DFT results

Formula & Space group & Functional & Formation energy [eV atom⁻¹] & expt. \\
\hline
ThNa2Te3 & C2/m & r2SCAN+rVV10 & -1.35 & - \\
PbMgCl6 & R3 & r2SCAN+rVV10 & -1.40 & - \\
K2Zr3Se6 & C2/m & GGA-PBE & -1.41 & - \\
Mg2Rh2Al & I4/mmm & r²SCAN & -0.75 & - \\
InYBa2Te5 & Cmc21 & r2SCAN+rVV10 & -1.57 & - \\
MgTeO4 & P21/c & r2SCAN+rVV10 & -1.84 & - \\
Er3Cu4Sn4 & Immm & r²SCAN & -0.54 & - \\
InZnIO6 & P321 & HSE06+D3 & -0.97 & - \\
TmTlTe2 & R-3m & r2SCAN+rVV10 & -1.21 & - \\
Cu3Y2CaSi3 & P3m1 & r²SCAN & -0.64 & - \\
Co2LaGe2 & I4/mmm & r²SCAN & -0.54 & - \\
ThZnTeO6 & P312 & r2SCAN+rVV10 & -2.31 & - \\
Zn2ZrTiN4 & Pc & HSE06+D3 & -0.99 & - \\
Ca3Pd13Sb2 & I4/mmm & r²SCAN & -0.53 & - \\
KAc4AsTe4 & R-3m & r²SCAN & -1.79 & - \\
MgCa2H6 & I4/mmm & GGA-PBEsol & -0.44 & - \\
Rh3Te2 & Cmcm & r²SCAN & -0.28 & - \\
Pd2Ga & Pnma & r²SCAN & -0.64 & formation enthalpy = -193.2 kJ/mol (powder, direct synthesis calorimetry) \\
KCaAl6Si2 & P4/mmm & GGA-PBE & -0.10 & - \\
BaNiSi2 & Cmcm & r²SCAN & -0.37 & - \\
Ti4VHTe4 & I4/m & r²SCAN & -0.73 & - \\
Au3I2Cl & Cmme & r2SCAN+rVV10 & -0.12 & - \\
AgK & R-3m & r2SCAN+rVV10 & 0.10 & - \\
Sn4Cu4Tm3 & C2/m & r²SCAN & -0.53 & - \\